Computed values

tetragonal WPd2NiGe2 [P-4m2, No. 115], at 12 GPa
functional: GGA-PBEsol
average volume per atom: 14 Å³ per atom

C6HBr2N3O6 [C2], at 1.5 GPa
functional: HSE06+D3(BJ)
average volume per atom: 13 Å³ per atom
experimental value: C6HBr2N3O6 (C2) at ambient pressure: volume 14.61 Å³/atom (296 K, diffraction)

tetragonal RuNi3Al4 [P4/mmm, No. 123]
functional: HSE06 hybrid DFT
average volume per atom: 12 Å³ per atom

monoclinic Co3Pt2Si5 [C2/m, No. 12]
functional: r2SCAN meta-GGA
average volume per atom: 12 Å³ per atom

V5RhIn2 [P-4m2]
functional: GGA-PBEsol
average volume per atom: 15 Å³ per atom

orthorhombic PtSeO4 [Cmcm, No. 63], at 7.5 GPa
functional: r2SCAN meta-GGA
average volume per atom: 11 Å³ per atom

trigonal B6PBi3Sb2 [P3m1, No. 156]
functional: GGA-PBEsol
average volume per atom: 18 Å³ per atom

trigonal PtTeSe [P-3m1, No. 164]
functional: HSE06+D3(BJ)
average volume per atom: 21 Å³ per atom

beta-PbO2 [P42/mnm], +3% biaxial strain in the (001) plane
functional: CHGNet 0.3.0 (machine-learned potential)
average volume per atom: 15 Å³ per atom
experimental value: unstrained PbO2 (P42/mnm): volume 13.87 Å³/atom (diffraction)

tetragonal Ti2Cr [I4/mmm, No. 139], +1.5% biaxial strain in the (001) plane
functional: r2SCAN meta-GGA
average volume per atom: 15 Å³ per atom

VSn2 [I4/mcm]
functional: SevenNet-l3i5 (machine-learned potential)
average volume per atom: 21 Å³ per atom
experimental value: VSn2 (Fddd): volume 20.24 Å³/atom (diffraction)

orthorhombic chromium diarsenide [Pnn2, No. 34], at 7.5 GPa
functional: MACE-MPA-0+D3(BJ) (machine-learned potential)
remark: doubtful: it relaxed to a cell whose proportions differ from the given one's by over 8%
average volume per atom: 15 Å³ per atom